Mg₂Ni₂Ge [Immm]; HSE06; calculated band-gap energy 0.00 eV
Ba₂₀PtRu₁₁O₄₈ [Pm]; r2SCAN; cell volume per atom 16.0 Å^3/atom
CsBiCuBr₆ [P1]; r2SCAN+U+rVV10; Bi quadrupolar coupling constant C_Q (absolute value) 130 MHz; highest-frequency Bi NQR line 20.1 MHz; main component V_zz of the EFG tensor at Cu -13.8 ×10²¹ V/m²; copper electric field gradient (EFG) asymmetry parameter 0.33; Cu quadrupolar coupling constant C_Q (absolute value) 73.5 MHz; highest-frequency Cu NQR line 37.4 MHz
La2Ru5Ga9 [I4/mmm]; r2SCAN; unscreened intraband plasma energy 2.32 eV; minimum unscreened plasma energy over polarizations 2.07 eV; energy of the lowest plasmon mode 15.20 eV; opaque-surface solar absorptance α_sol 51 %; T_lum (film thickness 10 nm) 25 %; hyperbolic bandwidth 0.00 eV
Na₅Fe₃F₁₄ [P2₁/c]; r2SCAN+U; avg. Bader charge (Na) 0.92 e; avg. Bader charge (Fe) 2.14 e; avg. Bader charge (F) -0.79 e
CaP₄O₁₁ [P2₁/c]; r2SCAN with spin–orbit coupling; spin-splitting energy ΔE (VB) 0.00 meV; linear spin-splitting coefficient for holes 0.00 eV Å; spin-orbit-induced spin splitting in the conduction band 0.00 meV; spin-splitting coefficient α for conduction electrons 0.00 eV Å
Pd₄Au₃Sn [I4/mmm]; r2SCAN; calculated E_gap with SO coupling 0.00 eV
V4MnFe [C2/m]; r2SCAN; V 3d PDOS per atom integrated over occupied states 4.0; V 3d-band center vs. E_F (occupied states) -1.77 eV; Mn 3d PDOS per atom integrated over occupied states 5.9; Mn 3d-band center vs. E_F (occupied states) -2.24 eV; Fe 3d PDOS per atom integrated over occupied states 6.8; Fe 3d-band center vs. E_F (occupied states) -2.69 eV
La₂Ni₄Ge₃Sb [P-4m2]; r2SCAN; volume-specific absorption cross-section σ_abs/V of a small sphere in H₂O (400–700 nm) 18 μm²/μm³; volume-specific absorption cross-section σ_abs/V of a small sphere in H₂O (700–1350 nm) 8.1 μm²/μm³
weberite-type Ho₃TaO₇; r2SCAN; avg. Bader charge (Ho) 2.22 e; avg. Bader charge (Ta) 3.04 e; avg. Bader charge (O) -1.38 e
Pd₆GeBi₂ [Immm]; r2SCAN; lightness (L*) 80; a* value 1; b* 5; colour coordinate C* (CIELAB) 5
Mg3ZrCu8 [P3m1]; r2SCAN; hyperbolic bandwidth 0.00 eV; average interband ε₂ between 800 and 2500 nm 65
AgCrSe2 [R-3m]; r2SCAN; cell volume per atom 19.9 Å^3/atom; vs observed: AgCrSe2 (R3m): volume = 20.66 Å³/atom (4 K, diffraction)
AgScTe2O8 [Cmmm]; r2SCAN; avg. Bader charge (Ag) 0.83 e; avg. Bader charge (Sc) 2.17 e; avg. Bader charge (Te) 3.30 e; avg. Bader charge (O) -1.20 e
Tl2HgSnCl4 [C2/m]; r2SCAN+rVV10; avg. Bader vol. (Tl) 28.2 Å^3; avg. Bader vol. (Hg) 33.7 Å^3; avg. Bader vol. (Sn) 22.2 Å^3; avg. Bader vol. (Cl) 29.9 Å^3
CrV(PO₄)₂F₂ [P-1]; r2SCAN+U shifted to the HSE06 gap; calculated E_onset − E_g 0.10 eV; photon energy hν at the 10 per micron onset of direct absorption 1.88 eV; α_direct at λ = 589 nm 12 per μm; limiting efficiency of a 0.5-micrometre-thick solar cell based on the direct absorption spectrum 25.2 %
K₆SrI₈ [Fm-3m]; HSE06; calculated band-gap energy 5.13 eV
CsLuHgTe₃ [Cmcm]; r2SCAN+rVV10; calculated direct band gap 1.25 eV; calculated E_gap with SO coupling 1.03 eV
ZnPt3O8 [R-3m]; r2SCAN+rVV10; C11 304 GPa; C12 110 GPa; C13 39.2 GPa; C33 59.1 GPa; C44 16.1 GPa; C14 4.9 GPa
Np₂O₂Se [P-3m1]; r2SCAN; electron DOS effective mass 2.5 m₀; conduction band effective density of states N_c at 300 K 1e+20 cm^-3; ΔE to next CB (same spin) 0.12 eV; effective mass of a hole (m*_h) 6.2 m₀; hole density-of-states effective mass 14 m₀; effective density of states in the valence band at 300 K 1.3e+21 cm^-3
Ti3TaZn2 [Pmmm]; r2SCAN; magnetic moment 0.00 μB per atom
Sm₃Rh [Pnma]; r2SCAN; Rh site magnetic moment without 4f moments 0.03 μ_B
Y₄SeS₃ [P6₃/mmc]; r2SCAN; Y 4d PDOS per atom integrated over occupied states 2.2; Se 4p PDOS per atom integrated over occupied states 4.7; Se 4p-band center vs. E_F (occupied states) -4.71 eV; S 3p PDOS per atom integrated over occupied states 4.6; S 3p-band center vs. E_F (occupied states) -5.64 eV
GaVO4 [Cmcm]; r2SCAN; K_0 112 GPa
CoGaCr₂O₆ [R3]; r2SCAN+U; closest Ga–O contact distance 1.91 Å; closest Co–O contact distance 1.93 Å; closest Cr–O contact distance 1.96 Å
AgHgUBr₆ [P-31c]; r2SCAN+rVV10; magnetic moment 0.00 μB per atom
Cs₂ZrMo₃O₁₂ [C2/c]; r2SCAN; VB1–VB2 splitting 0.00 eV
Sc4W2Ga3C3 [C2/c]; r2SCAN; Ga 4p PDOS per atom integrated over occupied states 2.3; Ga 4p-band center vs. E_F (occupied states) -2.67 eV; C 2p PDOS per atom integrated over occupied states 3.3; C 2p-band center vs. E_F (occupied states) -3.70 eV
Nb2IrGa [Pmmm]; r2SCAN; unscreened intraband plasma energy 5.74 eV; minimum unscreened plasma energy over polarizations 5.19 eV; energy of the lowest plasmon mode 19.47 eV; opaque-surface solar absorptance α_sol 41 %; T_lum (film thickness 10 nm) 20 %; hyperbolic bandwidth 0.00 eV
Al₂Te₅ [C2/m]; r2SCAN+rVV10; avg. Bader vol. (Al) 8.5 Å^3; avg. Bader vol. (Te) 42.1 Å^3
technetium(IV) oxide (TcO₂) [P2₁/c]; HSE06; calculated band-gap energy 1.78 eV
SrSAt [C2/m]; r2SCAN with spin–orbit coupling; spin-splitting energy ΔE (VB) 0.00 meV; linear spin-splitting coefficient for holes 0.00 eV Å; spin-orbit-induced spin splitting in the conduction band 0.00 meV; spin-splitting coefficient α for conduction electrons 0.00 eV Å